First-principles data

TiGeSb (space group P4/nmm) by r2SCAN meta-GGA -> net magnetic moment μ 0.00 μ_B/atom
KHfS2 (space group P63/mmc) by a learned potential, on a structure that the potential relaxed and DFT didn't -> MLIP-relaxed volume (no DFT relaxation) 21.36 Å^3/atom, energy of formation ΔE_f from a machine-learned interatomic potential at the geometry optimized with that potential rather than DFT -1.675 eV/atom, ΔE_MLIP vs. competing phases (MLIP-relaxed, not DFT-relaxed) 52 meV atom⁻¹
Mg2ZnO3 (space group C2/m) by r2SCAN+rVV10 -> formation energy -2.55 eV/atom
Al4SiC4 (space group Pmmn) by DFT-LDA -> average volume per atom 10.9 Å^3/atom; vs experimental value: Al4SiC4 (P63mc): volume 11.20 Å³/atom (298 K, diffraction)
CaTi2O4 (space group Cmcm) by r2SCAN meta-GGA -> average volume per atom 10.7 Å^3/atom; vs experimental value: volume 10.87 Å³/atom (diffraction)
Cs2Ga2TeSe3 (space group P1) by r2SCAN meta-GGA -> average volume per atom 37.0 Å^3/atom
In4TiSe4S4 (space group R3m) by r2SCAN+rVV10 -> D_calc 5.15 g/cm3, energy relative to the most stable decomposition products 48 meV atom⁻¹, cohesion energy 3.82 eV/atom
Cd3Zn7Al4Se15 (space group P1) by r2SCAN meta-GGA -> average volume per atom 24.7 Å^3/atom
Mg2Zr3N5 (space group C2/m), (40-3) surface by r2SCAN meta-GGA -> work function φ 2.37 eV
Si5B11C5P11 (space group Pmm2) by HSE06 hybrid DFT -> bulk modulus K at the HSE06 level 190 GPa, shear modulus (HSE06) 183 GPa, Young's modulus calculated with HSE06 415 GPa
BaNi2B2 (space group Cmcm) by DFT (PBEsol) -> formation energy -0.34 eV/atom
(010)-oriented Ti7WSnO surface (space group C2221) by r2SCAN meta-GGA -> surface energy σ 2.36 J m⁻²
(010)-oriented KBiO2 surface (space group C2/c), against: water by band alignment in G0W0 (on r2SCAN's bands) -> G0W0 driving force for photocatalytic hydrogen evolution at pH 7 2.48 eV, hole driving force for water oxidation (G0W0, pH 7) -0.27 eV, limiting overpotential available for photocatalytic splitting of neutral water from G_0W_0 band edges -0.27 eV
MgSi2O5 (space group Pbcn) by r2SCAN meta-GGA -> static dielectric constant ε_0 5.7
scheelite-type BaMoO4 (space group I41/a) by r2SCAN meta-GGA -> computed bandgap 4.51 eV; vs experimental value: optical gap 4.3 eV (scheelite, powder, solid-state synthesis at 900 C, crystallite size 154 nm, UV-Vis absorption)
Hf4WC5 (space group P63/mmc) by r2SCAN meta-GGA -> average volume per atom 11.9 Å^3/atom